When delta-AuSn is calculated with r2SCAN, the total magnetic moment per atom is 0.0 μB per atom.
We ran HSE06 on Tl2CaCdF6 (Pmma) and found that its calculated band-gap energy is 4.2 eV.
When SrGeN2 (I-42d) is calculated with PBEsol, the cell volume per atom is 14 Å3/atom.
When CsGaCl4 (Pnma) is calculated with r2SCAN+rVV10, the density is 3.04 g/cm3, the formation energy ΔE_cp relative to the most competing phases is -73 meV/atom and the cohesive energy (E_coh) is 3.36 eV per atom.
We ran r2SCAN+rVV10 on the (110) face of Sr6Bi3O (Cmc2_1) and found that its surface energy γ is 0.5 J/m^2.
We ran r2SCAN+rVV10 on NiTe3 (P-3m1) and found that its formation energy is -0.1 eV per atom.
We ran r2SCAN+rVV10 on In3W4N6 (P-6m2) and found that its average surface energy of the equilibrium crystal shape is 1.19 J/m^2, its percentage area of the main crystallographic form in the equilibrium habit is 60 %, its ECS flatness is 3.18, its elongation of the crystal's equilibrium form is 1, its particle sphericity from the Wulff construction is 0.74 and its energy of formation for a particle 5 nanometres in size is -0.312 eV per atom.
We ran r2SCAN on Ba7Sr16CaFe16N32 (P1) and found that its formation energy is -0.7 eV per atom.
We ran r2SCAN+rVV10 on the (100) surface of K2Cd3Te4 (Pm) and found that its surface energy γ is 0.3 J/m^2.
We ran r2SCAN on tetragonal SiS2 (I-42d) and found that its shear modulus of elasticity is 22 GPa and its E is 53 GPa.
We ran r2SCAN on Ti4AlSb2 (I4/mcm) (remark: the magnetic order is undecided) and found that its total magnetic moment per atom is 0.5 μB per atom.
Experimentally, Co2MnGe (L21 Heusler, Fm-3m) has a band gap of 0 eV (metallic, no gap). When Co2MnGe (Imm2) is calculated with r2SCAN, the calculated band-gap energy is 0.0 eV.
When Rb2CaMgH6 (P4/mmm) is calculated with r2SCAN, the formation energy is -0.4 eV per atom.
When Ta2W2Co2PbSn (Pmma) is calculated with r2SCAN, the formation energy is 0.0 eV per atom.
We ran the study of a defect (r2SCAN, against HSE06's band edges) on a Cd-for-Ag substitution in AgHF2 (I4/mcm) and found that its defect formation energy at mid-gap under the most favorable growth conditions is 0.37 eV.
We ran r2SCAN+rVV10 on Li3NbS4 (I-42m) and found that its total magnetic moment per atom is 0.0 μB per atom.
We ran HSE06 on LaTaO4 (P2/c) and found that its calculated band-gap energy is 5.6 eV.
We ran r2SCAN on the (102) surface of RuAsP (P212121) (remark: on (102), nearest to Ru) and found that its H2 dissociation barrier relative to the adsorbed molecule at the r2SCAN level is 0.26 eV and its H2 dissociation TS energy (r2SCAN) is -0.30 eV.
When LiSn2O3(OH)3 (Pmn2_1) is calculated with r2SCAN+rVV10, the total magnetic moment per atom is 0.0 μB per atom.
We ran r2SCAN on GaGeO3 (P-31m) and found that its cell volume per atom is 12 Å3/atom.
We ran PET-MAD corrected by r2SCAN, by classical dynamics on Cu27Se16 (Pmm2) (element: Cu, temperature: 600, vacancies: 0) (remark: from simulated cells that differ widely) and found that its log₁₀ of the 600 K Cu self-diffusivity D* (defect-free lattice, may be an upper limit) is -4.99 log₁₀ of cm²/s and its E_a for Cu diffusion (perfect lattice, DFT-corrected MLIP-MD) is 0.20 eV.
When the (510) face of LaY2W2N7 (Cmc2_1) is calculated with r2SCAN, the surface energy γ is 1.4 J/m^2.
When Ti15Sn4WO40 (P-1) is calculated with r2SCAN, the bulk modulus K is 205 GPa.
We ran r2SCAN on the (101) face of CoP (Pnma) and found that its surface energy γ is 1.4 J/m^2.
When the (100) face of Ca9As2S6 (Pnma) is calculated with r2SCAN, the E_vac − E_VBM is 2.7 eV.
When Zr4N5Te (P-3m1) is calculated with r2SCAN, harmonic, the min ω_opt(Γ) (r2SCAN, < 0 if imaginary) is 57 1/cm, the r2SCAN wavenumber of the highest optical mode at Γ excluding the non-analytical term is 689 1/cm, the min. cell-doubling phonon freq. (r2SCAN, imaginary as negative) is 31 1/cm and the maximum phonon energy ħω_max (r²SCAN) is 773 1/cm.
We ran r2SCAN on AgCu4I5 (I-4) and found that its cell volume per atom is 29 Å3/atom.
When the (111) face of ZrSn (Cmcm) is calculated with r2SCAN, the E_vac − E_F is 4.2 eV.
When Sr3Pd4H11 (Fmm2) is calculated with r2SCAN, the cell volume per atom is 12 Å3/atom.
We ran r2SCAN on CsSc18As12Te9 (P-62m) and found that its shear modulus of elasticity is 19 GPa and its E is 48 GPa.
When SiAs2O5 (Cmc2_1) is calculated with r2SCAN+rVV10, the self-trapping energy for holes is 0.22 eV and the STH level depth is 1.10 eV.
When the (101) surface of CoPtN (P4/mmm) is calculated with r2SCAN, the surface energy γ is 0.6 J/m^2.